At the DFT-LDA level, La2AuCoSb4 [P-4m2] shows a magnetic moment of 0.20 μB/atom.

According to GGA-PBE, Sc2Au2Sn [P4/mbm] (on the lattice of Sc2Ni2Sn) has a density of states within about 0.2 eV of the Fermi level of 0.365 states/eV per atom.

According to r2SCAN+D4, CsKTe [F-43m] (remark: doubtful) has a hole mass (harmonic mean over directions) of 2.203 m_e.

According to DFT-LDA, Ti2CN [R-3m] has a density of states within about 0.2 eV of the Fermi level of 0.322 states/eV per atom and a mean Fermi velocity of 6.148 10⁵ m/s.

At the GGA-PBEsol level, MgPbPAs [R3m] shows a volume of 27.6 Å³/atom.

According to GGA-PBEsol, Al3PAsSb [Cm] (+1.5% biaxial strain in the (001) plane) has a lowest optical phonon at the zone centre (negative if imaginary) of 76.07 cm⁻¹.

According to GGA-PBE, ordered Si0.75Ge0.25 [P-4m2] (remark: without LO-TO splitting) has a highest zone-center phonon of 478 cm-1. When Si0.75Ge0.25 (diamond-type random alloy, Fd-3m) is measured, the highest zone-centre phonon is 502 cm⁻¹ (film, 300 K, Raman scattering).

At the GGA-PBEsol level, PtNi3GeSi3 [Pm] (-3% uniaxial strain along [100]) shows a lattice constant a of 5.107 Å, a lattice constant b of 3.492 Å, a lattice constant c of 5.751 Å, a density of 8.551 g/cm³, a mean distance to the nearest neighbour of 2.312 Å and a shortest distance from Ge to its first shell of neighbours of 2.357 Å.

According to PET-MAD-S 1.6+D3(BJ) (machine-learned potential), In4Se3S [P3m1] has a bulk modulus of 30 GPa.

At the r²SCAN level, ordered Hf0.25Ti0.25Zr0.5O2 [I-42m] (+2.25% biaxial strain parallel to (001)) (remark: without LO-TO splitting) shows a highest zone-center phonon of 721 cm-1.

At the HSE06@PBE level, ordered AlSe0.75S0.25 [P3m1] ((0001)-plane biaxial strain: +3%, cell clamped out of plane) shows a calculated band gap of 1.87 eV.

At the PET-OMat-S (machine-learned potential) level, Ge2In2Te5 [P-3m1] (remark: doubtful: it includes the strain energy of another functional's geometry) shows a formation energy of -0.18 eV/atom.

According to DFT-LDA, ordered InP0.5As0.5 [P-4m2] ([001] axis strained by +2.25%, remaining dimensions unchanged) has an energy relative to the unstrained cell of 3.572 meV/atom and a uniaxial stress, positive in tension of 1.879 GPa.

At the GGA-PBEsol level, ScBi2GaO6 [R3] (-1.5% [0001] uniaxial strain) shows a mean transverse strain of 0.259 %.

According to GGA-PBE, ordered Mg0.5Cd0.25Hg0.25Te [Cm] (+1% biaxial strain parallel to (010)) has a lattice constant a of 15.57 Å, a lattice constant b of 4.623 Å, a lattice constant c of 8.101 Å, a density of 5.045 g/cm³, a mean distance to the nearest neighbour of 2.841 Å and a shortest distance from Hg to its first shell of neighbours of 2.881 Å.

At the GFN1-xTB (tight binding) level, ordered AlP0.25As0.5Sb0.25 [Pm] (+2.4% [001] uniaxial strain) shows an energy relative to the unstrained cell of 2.895 meV/atom and a uniaxial stress, positive in tension of 1.685 GPa.

According to DFT-LDA, an ultrathin sheet of ZrNBr (strained -2% along both in-plane axes) has an electron affinity of 4.47 eV.

According to DFT-LDA, Hf2TiSe4Te2 [P3m1] (+1.6% biaxial strain parallel to (0001)) (remark: doubtful) has a density of states within about 0.2 eV of the Fermi level of 0.206 states/eV per atom.

At the GGA-PBE level, Cu2O [Pn-3m] (+2% biaxial strain parallel to (111)) shows a volume of 13.3 Å³/atom. Experimentally, unstrained Cu2O (Pn-3m) has a volume of 12.97 Å³/atom (diffraction).

At the GGA-PBEsol level, TiPdGe [P-62m] shows a density of 8.238 g/cm³, a mean distance to the nearest neighbour of 2.550 Å, a lattice constant a of 6.554 Å, a lattice constant c of 3.688 Å and a mean distance from the Pd site to its 12 nearest neighbours of 2.791 Å. Experiment gives it a = 6.603, c = 3.7 Å (293 K, diffraction).

According to GFN1-xTB (tight binding), wurtzite GaP [P63mc] has a lowest optical phonon at the zone centre (negative if imaginary) of 71.98 cm⁻¹.

At the SCAN level, YScAlN3 [C2/m] shows an electron effective mass of 0.34 m_e.

According to r²SCAN, La2BiAlO6 [C2/m] has a hole mass (harmonic mean over directions) of 1.976 m_e.

At the rev-vdW-DF2 level, Zn2Ge [Fd-3m] shows a calculated band gap of 0.00 eV.

At the PBE+D3(BJ) level, Bi2TaSe3 [P3m1] shows a formation energy of -0.25 eV/atom.

According to PET-OMat-S (machine-learned potential), ordered Sc0.875In0.125N [R-3m] ([0001]–[1-100] shear strain: +1.12%) has an energy relative to the unstrained cell of 0.508 meV/atom and a shear stress of 1.284 GPa.

At the HSE06@PBE level, Zn2STe [P-4m2] shows a calculated band gap of 1.74 eV. Measurements on ZnS0.5Te0.5 (alloy) find a band gap of 2.36 eV.

At the PBEsol+D3 level, Al3PAs2 [Cmc21] (-1.5% [010] uniaxial strain) shows an electron effective mass of 0.31 m_e.

According to r2SCAN+D3(BJ), In2GaSe2S2 [P3m1] (at a pressure of 4 GPa) has a change in volume of -7.928 %.

At the GGA-PBEsol level, ordered MgZr0.5Ti0.5O3 [I4mm] shows a formation energy of -2.85 eV/atom.

At the GGA-PBEsol level, MgCdZnSe3 [P3m1] shows an electron effective mass of 0.10 m_e.

According to PET-OMAD-S (machine-learned potential), Al6P5As [Cm] has an elastic Debye temperature of 481.4 K.